crystal & symmetry & system & functional & remark & heat of formation [eV/atom] & experimental value \\
\hline
tetragonal Cs3NiCl5 & I4/mcm & - & DFT (PBE) & - & -1.61 & - \\
monoclinic CoAuSb4 & C2/m & - & rev-vdW-DF2 & - & 0.12 & - \\
tetragonal Hf3SnS8 & I-42m & - & DFT (PBE) & - & -1.13 & - \\
trigonal Ga2AlN3 & P3m1 & ordering with P3m1 symmetry, 33% of pairs unlike & PET-OMAD-S+D3(BJ) (machine-learned potential) & - & -0.97 & - \\
D0a NbNi3 & - & - & DFT (PBEsol) & - & -0.33 & formation enthalpy -130 kJ/mol (give or take 0.049, by calorimetry) \\
VMoN2 & P-3m1 & - & DFT (PBEsol) & - & -0.93 & - \\
orthorhombic AuGaF4 & Cmmm & - & DFT (LDA) & doubtful: it includes the strain energy of another functional's geometry & -1.85 & - \\
cubic Ni3Pd & Fm-3m & - & MACE-MPA-0 (machine-learned potential) & - & 0.12 & - \\
trigonal Lu2InGaO6 & P-3m1 & - & DFT (PBE) & - & -2.32 & - \\
rhombohedral Ru6GeAs & R-3m & - & PW91 & doubtful: it includes the strain energy of another functional's geometry & 0.21 & - \\
trigonal Ru2Ir & P-3m1 & - & LAK & doubtful: it includes the strain energy of another functional's geometry & 0.01 & - \\
monoclinic Ti2CrN3 & C2/m & - & DFT (PBE) & doubtful: it includes the strain energy of another functional's geometry & -1.31 & - \\
TaIr2NiSi4 & Pm & - & PET-OMat-S (machine-learned potential) & - & -0.30 & - \\
Pb2GeSTe2 & P3m1 & - & DFT (PBEsol) & - & -0.30 & - \\
LiBiO3 & R-3c & - & DFT (PBEsol) & - & -1.28 & - \\
rhombohedral Y2Sc2AlN5 & R-3m & - & MACE-MPA-0+D3(BJ) (machine-learned potential) & - & -1.77 & - \\
trigonal ScY3O6 & P-3m1 & - & MACE-MPA-0 (machine-learned potential) & - & -3.49 & - \\
anti-La2O3-type Mg3Sb2 & - & - & PBE+D3 & - & -0.39 & formation enthalpy -68 kcal/mol \\
tetragonal Pb2ZrSnO6 & P4mm & - & SevenNet-l3i5 (machine-learned potential) & - & -1.90 & - \\
triclinic CuAlPt2F12 & P-1 & - & DFT (PBEsol) & - & -1.86 & - \\
rhombohedral AgBiSeTe & R3m & - & MACE-MPA-0 (machine-learned potential) & - & -0.15 & - \\
orthorhombic Ba2SrZrTi2O9 & Cmmm & - & vdW-DF & - & -3.48 & - \\
Ni4Si3Ge & Pm & - & PET-OMat-S (machine-learned potential) & - & -0.42 & - \\
tetragonal Hf2TaTiO8 & P-4m2 & - & DFT (PBE) & - & -3.08 & - \\